First-principles data

- trigonal Ac2O2Te (P-3m1): r2SCAN meta-GGA theoretical electronic band gap 1.5 eV
- cubic Th4CN3 (Pm-3m): HSEsol theoretical electronic band gap 0.0 eV
- CdSnTe2 (R3m): HSE06+D3 theoretical electronic band gap 1.1 eV
- rhombohedral Ga2TeSe (R3m): HSE06 hybrid DFT theoretical electronic band gap 1.4 eV [experiment: GaTe0.5Se0.5 (alloy, monoclinic, C2/m): band gap = 1.8 eV (nanostructure, photoluminescence)]
- orthorhombic InAl4N5 (Pna2_1): HSE06 hybrid DFT theoretical electronic band gap 4.2 eV [experiment: Al0.8In0.2N (alloy, P63mc): band gap = 4.24 eV (film, along c, 300 K, spectroscopic ellipsometry)]
- monoclinic vanadia (C2/m): HSE06 hybrid DFT theoretical electronic band gap 3.5 eV [experiment: V2O5 (orthorhombic alpha-V2O5, Pmmn): optical gap = 2.47 eV (powder, UV-Vis absorption)]
- La12Sn3TcO24 (R-3): HSE06 hybrid DFT theoretical electronic band gap 2.4 eV
- orthorhombic Be2SnGeAs4 (P222_1): HSE06 hybrid DFT theoretical electronic band gap 1.2 eV
- hcp Y (P63/mmc), no spin: r2SCAN meta-GGA theoretical electronic band gap 0.0 eV [experiment: Y (α, P63/mmc): band gap = 0 eV (a metal, no gap)]
- HgGeF6 (R-3): HSE06 hybrid DFT theoretical electronic band gap 4.9 eV
- cubic Na6O(SeO4)2 (Fm-3m): HSE06 hybrid DFT theoretical electronic band gap 3.3 eV
- BaSrScGaSnO3 (P4/nmm): DFT (PBEsol) theoretical electronic band gap 0.0 eV
- tetragonal FeAl2B2 (P4/mbm): r2SCAN meta-GGA theoretical electronic band gap 0.0 eV
- orthorhombic TbScBr3 (Pbam): HSE06 hybrid DFT (remark: 4f levels left out) theoretical electronic band gap 1.1 eV
- orthorhombic dimagnesium germanide (Pnma): HSE06 hybrid DFT theoretical electronic band gap 0.0 eV [experiment: Mg2Ge (CaF2 type, Fm-3m): band gap = 0.57 eV (indirect, optical)]
- CaSb3S3Br5 (Pm): HSE06 hybrid DFT theoretical electronic band gap 2.6 eV